DFT results

| Compound | Space group | experiment | Functional | Atomic volume [A^3/atom] |
|---|---|---|---|---|
| Ti3Co2Al | P4/mmm, tetragonal | - | r²SCAN | 14 |
| CuTa2Se6 | C2/m, monoclinic | - | r2SCAN+rVV10 | 22 |
| MnTi4Te8 | C2/m, monoclinic | - | r2SCAN+rVV10 | 26 |
| ZrTa3Co2 | Fmm2 | - | r²SCAN | 16 |
| Ag2IrF7 | C2/c, monoclinic | - | r²SCAN | 14 |
| Ba2ZnRuO6 | Fm-3m, cubic | - | r²SCAN | 13 |
| LaZrZn4 | P6/mmm, hexagonal | - | r²SCAN | 20 |
| SrCaPt2Sn4 | Amm2 | - | r²SCAN | 24 |
| Ni2ZnSi | P4/mmm, tetragonal | - | r²SCAN | 11 |
| BaMg6Si2 | P4/mmm | - | r²SCAN | 23 |
| WCrB | Pmma | - | r²SCAN | 11 |
| SrNi2Al5 | Immm, orthorhombic | - | r²SCAN | 17 |
| LuPdGa2 | Cmcm | - | r²SCAN | 18 |
| ScRhZnGa | F-43m, cubic | - | r²SCAN | 15 |
| Ca2Au2Sn | C2/c, monoclinic | - | r²SCAN | 24 |
| La8Ir5Cu | I-4 | - | r²SCAN | 26 |
| ErV6Sn6 | P6/mmm, hexagonal | - | r²SCAN | 18 |
| ZnNb6S8 | P-3, trigonal | - | r²SCAN | 18 |
| CaY4 | I4/m, tetragonal | - | r²SCAN | 35 |
| CsSb4O6Cl | P6/mmm, hexagonal | - | r2SCAN+rVV10 | 23 |
| Cu9S5 | R-3m, rhombohedral | volume = 15.33 Å³/atom (diffraction) | r²SCAN | 15 |
| ScPt9Sn2 | P4/mmm, tetragonal | - | r²SCAN | 16 |
| CaAgSn | P-6m2, hexagonal | - | r²SCAN | 25 |
| WRu2 | C2/m, monoclinic | - | r²SCAN | 14 |
| NbBr3F6 | P-1 | - | r2SCAN+rVV10 | 20 |
| AgPt(PO4)2 | P-1 | - | r²SCAN | 13 |
| YIrPdIn | F-43m, cubic | - | r²SCAN | 19 |
| Nb3Rh2Pt | P4/mmm | - | r²SCAN | 16 |
| Ca5Au6Zn | Immm, orthorhombic | - | r²SCAN | 22 |
| Ga3O3(AsO4) | R3m, rhombohedral | - | r²SCAN | 12 |
| K2Na3LiI6 | C2/m, monoclinic | - | r2SCAN+rVV10 | 35 |
| Ba2PdPt3Ge4 | P-4m2 | - | r²SCAN | 21 |